Simulation summary

SevenNet-l3i5 (machine-learned potential) run on ScBN2 (C2/m, No. 12) (remark: doubtful: it includes the strain energy of another functional's geometry) finished: formation energy = -1.14 eV/atom
DFT-PBE run on VZrSr2O6 (P4/mmm, No. 123) finished: formation energy = -2.95 eV/atom
SCAN run on Ga4P2AsSb (Cm, No. 8) (remark: doubtful: it includes the strain energy of another functional's geometry) finished: formation energy = -0.31 eV/atom
MACE-MPA-0 (machine-learned potential) run on Ta2LiNaSe6 (R3, No. 146) finished: formation energy = -0.71 eV/atom
PBE+U run on AlNi3B6O15 (R3, No. 146) finished: formation energy = -2.31 eV/atom
DFT-PBE run on alpha-cristobalite SiO2 (P41212) finished: formation energy = -2.81 eV/atom [experiment: formation enthalpy = -909 kJ/mol, or -3.14 eV/atom (α-cristobalite, 298 K)]
SevenNet-l3i5 (machine-learned potential) run on TiAl2PbO6 (P-3m1, No. 164) finished: formation energy = -2.36 eV/atom
DFT (LDA) run on VTiHfTe6 (P3m1, No. 156) (remark: doubtful: it includes the strain energy of another functional's geometry) finished: formation energy = -0.59 eV/atom
rSCAN run on B19 TiPt (Pmma) (remark: doubtful: it includes the strain energy of another functional's geometry) finished: formation energy = -0.99 eV/atom
vdW-DF-cx run on NbPt2S6 (C2/m) finished: formation energy = -0.77 eV/atom
PET-OMat-S (machine-learned potential) run on Ge3Sn2SiN8 (Pm, No. 6) finished: formation energy = -0.11 eV/atom
DFT-PBE run on HfSi5N8 (Pm, No. 6) (remark: doubtful: it includes the strain energy of another functional's geometry) finished: formation energy = -1.15 eV/atom
PBE+D4 run on β-KP2BiSe6 finished: formation energy = -0.36 eV/atom
MACE-MPA-0 (machine-learned potential) run on GeZr4O10 (I4/mmm, No. 139) finished: formation energy = -2.97 eV/atom
DFT-PBE run on AlSc2N3 (P-3m1, No. 164) finished: formation energy = -1.62 eV/atom
DFT (r2SCAN) run on cristobalite-type BPO4 finished: formation energy = -2.48 eV/atom
PBE+D3(BJ) run on Zintl phase InNa finished: formation energy = -0.19 eV/atom
PET-OMAD-S (machine-learned potential) run on CaBa3 (P6_3/mmc, No. 194) finished: formation energy = 0.01 eV/atom
WC run on Zr5HfN6 (P-6m2, No. 187) (remark: doubtful: it includes the strain energy of another functional's geometry) finished: formation energy = -1.89 eV/atom
MACE-MPA-0 (machine-learned potential) run on NiFe (R-3m, No. 166) finished: formation energy = 0.02 eV/atom
DFT-PBEsol run on VZrSi4 (F222, No. 22) finished: formation energy = -0.54 eV/atom
DFT (r2SCAN) run on orthorhombic NbKO3 finished: formation energy = -2.83 eV/atom [experiment: formation enthalpy = -1336 kJ/mol (orthorhombic perovskite, powder, 298 K, oxide melt solution calorimetry with thermochemical cycle)]
DFT-PBEsol run on Cu2ClBr (P3m1, No. 156) finished: formation energy = -0.37 eV/atom
rSCAN run on AlCuLa2 (P4/mmm, No. 123) (remark: doubtful: it includes the strain energy of another functional's geometry) finished: formation energy = -0.26 eV/atom